DFT results

## (100) O4TiZr surface in I-4m2, 7.8 Å thick film
HSE03 results
computed energy band gap: 4.21 eV
measured: bulk O4TiZr (alloy, Pbcn): band gap 3.65 eV (diffuse reflectance at room temperature)

## Mo2SSe7W2 in P3m1, neutral S(i), 36-atom simulation cell
LDA results
computed max. energy gap near E_F: 0.304 eV
computed HOMO-LUMO energy gap ΔE_HL: 0.304 eV